Cs2RbIrCl6 (space group Fm-3m); PBEsol (remark: doubtful: two programs disagree under PBEsol); hole conductivity effective mass (directional harmonic mean) 3.163 m_0
rhombohedral indium gallium zinc oxide (InGaZnO₄) (space group R3m), under biaxial strain of +2% in the (0001) plane; r2SCAN+D4; E(ε) − E(0) 8.030 meV per atom; average in-plane stress (tensile positive) 5.429 GPa
tetragonal Nb-Ni compound NbNi (space group P4/mmm); MS2; heat of formation -0.13 eV per atom [experiment: NbNi (phase not stated): formation enthalpy = -45.2 kJ/mol]
orthorhombic strontium cadmium oxide (SrCdO₂) (space group Pnma); r²SCAN; m_e* 0.29 m_0
orthorhombic W-Mo-Ru-Ir compound WMoRu₃Ir₃ (space group Amm2); r²SCAN; volume 14.2 Å³ per atom
MgZn5S2Se4 (space group Cm); optB86b-vdW; calculated lowest direct band-gap energy E_dir 1.522 eV
monoclinic Cu₂Ga₂STe₃ (space group C2); PBEsol; volume 24.4 Å³ per atom
monoclinic Ba₄SiGeS₄Se₄ (space group Pm); PBEsol; volume 27.9 Å³ per atom
hexagonal titanium zinc indium oxide (Ti₄ZnInO₂) (space group P6̄m2); optB88-vdW; heat of formation -1.48 eV per atom
rhombohedral Ba-Pd-Zn compound BaPdZn₂ (space group R3̄m), under biaxial strain of +3.6% in the (0001) plane; r²SCAN; density of states within about 0.2 eV of the Fermi energy 0.506 states/eV per atom; average electron speed at the Fermi level 5.625 10⁵ m/s; E(ε) − E(0) 26.82 meV per atom; average in-plane stress (tensile positive) 4.649 GPa
rhombohedral barium lutetium oxide (Ba₃Lu₄O₉) (space group R3), under biaxial strain of +2.4% in the (101̄0) plane; B3PW91; calculated electronic band gap 5.20 eV [experiment: unstrained Ba3Lu4O9 (R3): band gap = 5.64 eV (powder, diffuse reflectance)]
Cd2NH (space group R-3m); r²SCAN; volume 13.6 Å³ per atom
GaY2Ag (space group Fm-3m); SCAN (remark: doubtful: it includes the strain energy of another functional's geometry); heat of formation -0.59 eV per atom
tetragonal InGa₄P₃As₂ (space group I4̄m2); PBEsol; hole conductivity effective mass (directional harmonic mean) 0.142 m_0; Hill shear modulus 43.03 GPa; Young's modulus E in the Hill approximation 108.3 GPa; single-crystal elastic constant C11 140.6 GPa; single-crystal elastic constant C12 27.87 GPa
monoclinic calcium tin lead selenide (Ca₃SnPb₂Se₆) (space group C2/m); PBEsol; volume 26.7 Å³ per atom
Zr2AuAl2 (space group P4/mbm); PET-OMat-S (machine-learned potential); volume 19.0 Å³ per atom
orthorhombic Mn-Pd compound MnPd (space group Cmmm); PET-OMat-S (machine-learned potential) (remark: not the ground state); volume 15.1 Å³ per atom [experiment: MnPd (P4/mmm): volume = 14.84 Å³/atom (diffraction)]
tetragonal Al₂AsBi (space group I4̄2d); HSE06; calculated lowest direct band-gap energy E_dir 1.320 eV
tetragonal Sr₂Cr₃As₂O₂ (space group I4̄m2), under biaxial strain of -2% in the (001) plane; r²SCAN; density of states within about 0.2 eV of the Fermi energy 0.364 states/eV per atom; spin polarisation near the Fermi level 24.63 %; maximum local spin moment 3.251 Bohr magnetons; E(ε) − E(0) 8.699 meV per atom; average in-plane stress (tensile positive) -4.039 GPa [experiment: unstrained Sr2Cr3As2O2 (I4/mmm): ordered moment = 2.68 μB (for Cr, neutron powder diffraction)]
rhombohedral calcium iron silver oxide (Ca₂FeAgO₆) (space group R3̄), lattice parameters set to Sr₂FeAgO₆ values; PBEsol; density of states within about 0.2 eV of the Fermi energy 0.487 states/eV per atom; spin polarisation near the Fermi level 6.29 %; maximum local spin moment 2.360 Bohr magnetons
NbNi2Si2 (space group I4/mmm); r²SCAN; density of states within about 0.2 eV of the Fermi energy 0.524 states/eV per atom; Hill shear modulus 91.96 GPa; Young's modulus E in the Hill approximation 240.6 GPa; single-crystal elastic constant C11 295.0 GPa; single-crystal elastic constant C12 157.0 GPa; single-crystal elastic constant C13 160.2 GPa
tetragonal rubidium sodium magnesium phosphide (RbNaMg₂P₂) (space group P4mm); PBEsol; single-crystal elastic constant C13 15.80 GPa; single-crystal elastic constant C33 23.13 GPa; single-crystal elastic constant C44 10.07 GPa; ν_H 0.237; longitudinal sound velocity v_l (polycrystalline) 4.325 km/s; v_t (polycrystal) 2.539 km/s
MgLa2Y (space group P4mm); SevenNet-l3i5 (machine-learned potential) (remark: without LO-TO splitting); highest-frequency Γ mode without LO–TO splitting 185 cm^-1
triclinic Rb₃LuBr₅Cl (space group P1); PBEsol; bulk elastic modulus 13 GPa